Simulation summary

- BaS2 (C2/c): DFT-LDA mean atomic volume 27 Å3/atom [observed: volume = 29.04 Å³/atom (diffraction)]
- (100)-oriented gold surface (I4/mmm, tetragonal), film thickness 11.9 Å: DFT-LDA E_vac − EF 5.3 eV [observed: Au (Fm-3m): work function = 5.22 eV ((100) face)]
- HfVO4, (010) film, about 13 Å thick ({110} on the underlying tetragonal axes), with S for the outermost O: HSE (remark: doubtful: this k-mesh is coarse for a metal) E_vac − EF 6.1 eV
- ordered AuBr0.5I0.5 (Amm2, orthorhombic), substitutional selenium impurity at the bromine site, on 1 of 8 sublattice sites: PBE+D3(BJ) substitutional energy 1.0 eV